Simulation summary

crystal & space group & method & remark & result & observed \\
\hline
PtPdSe$_4$ & #10 & rev-vdW-DF2 & - & cell volume per atom 20.2 Å^3/atom & - \\
TiV$_3$Co$_4$Si$_4$ & #6 & DFT-PBEsol & - & theoretical E$_{gap}$ 0.00 eV & - \\
GaNbC$_2$ & #160 & DFT-PBE & doubtful & directionally averaged hole effective mass (harmonic mean) 0.709 m0 & - \\
ZnO & F-43m & CHGNet 0.3.0 (machine-learned potential) & - & cell volume per atom 12.4 Å^3/atom & ZnO (P63mc): volume 11.80 Å³/atom (diffraction) \\